{"formula": "YSeS", "sg": "Cm", "xc": "MACE-MPA-0 (machine-learned potential)", "bulk modulus [GPa]": 60}
{"formula": "Ba3Sn2O7", "sg": "Cmmm", "case": "-2.4% biaxial strain in the (100) plane", "xc": "MACE-MPA-0 (machine-learned potential)", "energy relative to the unstrained cell [meV/atom]": 7.202, "mean in-plane stress, positive in tension [GPa]": -2.781}
{"formula": "Cs2MnBr4", "sg": "I4/mmm", "xc": "LDA+U", "remark": "not the ground state", "magnetic moment [μB per atom]": 0.7}
{"formula": "tetragonal Ca1 In2 Te4", "sg": "I422, no. 97", "xc": "DFT-PBEsol", "volume [Å³ per atom]": 33}
{"formula": "tetragonal ordered Pb3Si0.5Ge0.5O", "sg": "P4/mmm, no. 123", "case": "on the lattice of Ca6SiGeO2", "xc": "DFT-r2SCAN", "density of states within about 0.2 eV of the Fermi level [states/eV per atom]": 0.146}
{"formula": "hexagonal Co3 Ir3 Nb2", "sg": "P-6m2, no. 187", "xc": "PET-OMat-S (machine-learned potential)", "bulk modulus [GPa]": 251}
{"formula": "orthorhombic Sb1 Te3", "sg": "Cmcm, no. 63", "xc": "rVV10", "volume [Å³ per atom]": 33}
{"formula": "monoclinic ordered ZnS0.5Se0.5", "sg": "Cm, no. 8", "xc": "DFT-r2SCAN", "lattice constant a [Å]": 14.48, "lattice constant b [Å]": 3.904, "lattice constant c [Å]": 6.756, "density [g/cm³]": 4.754, "mean distance to the nearest neighbour [Å]": 2.367, "β of the conventional cell [°]": 117.8}
{"formula": "orthorhombic carbon dioxide", "sg": "Pbcn, no. 60", "measured": "CO2 (Pa-3): volume = 14.82 Å³/atom (150 K, diffraction)", "xc": "vdW-DF2", "volume [Å³ per atom]": 14}
{"formula": "W2IrAg", "sg": "Pmm2", "case": "at 4 GPa", "xc": "MACE-MPA-0 (machine-learned potential)", "volume [Å³ per atom]": 15}
{"formula": "Li6Si", "sg": "R-3m", "xc": "DFT-PBEsol", "density of states within about 0.2 eV of the Fermi level [states/eV per atom]": 0.287}
{"formula": "rock-salt TiC", "sg": "Fm-3m", "case": "+1% uniaxial strain along [110]", "xc": "DFT-HSE06", "density of states within about 0.2 eV of the Fermi level [states/eV per atom]": 0.093}